Comparing methods with experiment: volume

C3H6ClN3O4 (Cmc21)
- measured: 10.23 Å³/atom (293 K, diffraction)
- calculated, r²SCAN+rVV10: 9.68 Å³/atom

α-S (Fddd)
- measured: 26.15 Å³/atom (293 K, diffraction)
- calculated, HSE06+D3: 24.48 Å³/atom
- calculated, r²SCAN+rVV10: 25.08 Å³/atom

NaScO2 (R-3m)
- measured: 11.77 Å³/atom (diffraction)
- calculated, DFT-HSE06: 14.07 Å³/atom
- calculated, DFT-PBEsol: 14.07 Å³/atom
- calculated, DFT-r2SCAN: 14.12 Å³/atom

C3H10CdCl2O2S (Pna21)
- measured: 11.84 Å³/atom (150 K, diffraction)
- calculated, r²SCAN+rVV10: 11.55 Å³/atom

K2Na2Nd4Nb2O13 (C2/c)
- measured: 15.31 Å³/atom (294 K, diffraction)
- calculated, DFT-r2SCAN: 15.41 Å³/atom

HoTe3 (Cmcm)
- measured: 29.07 Å³/atom (300 K, diffraction)
- calculated, r²SCAN+D4: 29.82 Å³/atom
- calculated, vdW-DF3-opt2: 29.4 Å³/atom
- calculated, r²SCAN+D3: 29.5 Å³/atom

Rb3SiF7 (P4/mbm)
- measured: 16.77 Å³/atom (diffraction)
- calculated, DFT-r2SCAN: 16.44 Å³/atom
- calculated, PBE0: 17.12 Å³/atom

A15 Nb3Pt (Pm-3n)
- measured: 17.16 Å³/atom (diffraction)
- measured: 16.96 Å³/atom (diffraction)
- measured: 17.13 Å³/atom (diffraction)
- calculated, DFT-PBEsol: 16.85 Å³/atom
- calculated, DFT-PBE: 17.41 Å³/atom
- calculated, DFT (LDA): 16.55 Å³/atom